First-principles data

1. BaDyCuTe3 [Cmcm]: r2SCAN+rVV10 mean linear thermal expansion at 300 K in the full quasi-harmonic approximation by r2SCAN 16.2 10⁻⁶/K, share of the positive part of the expansion at 300 K that modes with a negative Grüneisen parameter cancel, by r2SCAN 0.00 %, adiabatic warming under pressure at 300 K by r2SCAN with dispersion forces 10.15 K/GPa
2. CaZn2N2 [P-3m1]: r2SCAN meta-GGA mean linear thermal expansion at 300 K in the full quasi-harmonic approximation by r2SCAN 12.3 10⁻⁶/K, share of the positive part of the expansion at 300 K that modes with a negative Grüneisen parameter cancel, by r2SCAN 0.00 %, lowest thermal expansion in any direction at 300 K by r2SCAN 8.9 10⁻⁶/K, highest thermal expansion in any direction at 300 K by r2SCAN 17.2 10⁻⁶/K
3. normal spinel magnesium aluminum oxide: r2SCAN meta-GGA mean linear thermal expansion at 300 K in the full quasi-harmonic approximation by r2SCAN 5.8 10⁻⁶/K, share of the positive part of the expansion at 300 K that modes with a negative Grüneisen parameter cancel, by r2SCAN 2 % [measured: linear thermal expansion coefficient = 7.45 10⁻⁶/K (spinel, single crystal, 298 to 1073 K)]
4. ordered MgSiAs1.5P0.5 [C2]: r2SCAN meta-GGA mean linear thermal expansion at 300 K in the full quasi-harmonic approximation by r2SCAN 4.7 10⁻⁶/K, share of the positive part of the expansion at 300 K that modes with a negative Grüneisen parameter cancel, by r2SCAN 22 %
5. Fe3NiP4 [Pm]: r2SCAN meta-GGA mean linear thermal expansion at 300 K in the full quasi-harmonic approximation by r2SCAN 10.4 10⁻⁶/K, share of the positive part of the expansion at 300 K that modes with a negative Grüneisen parameter cancel, by r2SCAN 2 %
6. Gd3GaO6 [Cmc21]: r2SCAN meta-GGA mean linear thermal expansion at 300 K in the full quasi-harmonic approximation by r2SCAN 8.9 10⁻⁶/K, share of the positive part of the expansion at 300 K that modes with a negative Grüneisen parameter cancel, by r2SCAN 0.00 % [measured: linear thermal expansion coefficient = 9.76 10⁻⁶/K (polycrystal, 298 to 1273 K, high-temperature X-ray diffraction)]
7. PbGa2O4 [Ama2]: r2SCAN meta-GGA mean linear thermal expansion at 300 K in the full quasi-harmonic approximation by r2SCAN 6.3 10⁻⁶/K, share of the positive part of the expansion at 300 K that modes with a negative Grüneisen parameter cancel, by r2SCAN 5 %
8. ordered Ga0.5Al0.5Sb [R3m]: r2SCAN+rVV10 mean linear thermal expansion at 300 K in the full quasi-harmonic approximation by r2SCAN 5.6 10⁻⁶/K, share of the positive part of the expansion at 300 K that modes with a negative Grüneisen parameter cancel, by r2SCAN 20 %
9. Sr2CdP2 [Cmc21]: r2SCAN+rVV10 mean linear thermal expansion at 300 K in the full quasi-harmonic approximation by r2SCAN 14.1 10⁻⁶/K, share of the positive part of the expansion at 300 K that modes with a negative Grüneisen parameter cancel, by r2SCAN 0.00 %
10. CuZn2AlS4 [I-4]: r2SCAN meta-GGA mean linear thermal expansion at 300 K in the full quasi-harmonic approximation by r2SCAN 7.9 10⁻⁶/K, share of the positive part of the expansion at 300 K that modes with a negative Grüneisen parameter cancel, by r2SCAN 2 %
11. L12 triiron aluminide: r2SCAN meta-GGA mean linear thermal expansion at 300 K in the full quasi-harmonic approximation by r2SCAN 11.7 10⁻⁶/K, share of the positive part of the expansion at 300 K that modes with a negative Grüneisen parameter cancel, by r2SCAN 0.00 % [measured: Fe3Al (Fm-3m): linear thermal expansion coefficient = 12.5 10⁻⁶/K]
12. Ti2Pt [Fd-3m]: r2SCAN meta-GGA mean linear thermal expansion at 300 K in the full quasi-harmonic approximation by r2SCAN 6.8 10⁻⁶/K, share of the positive part of the expansion at 300 K that modes with a negative Grüneisen parameter cancel, by r2SCAN 0.00 %, mismatch between 21 × 10⁻⁶/K and the mean linear thermal expansion at 300 K by r2SCAN 14.4 10⁻⁶/K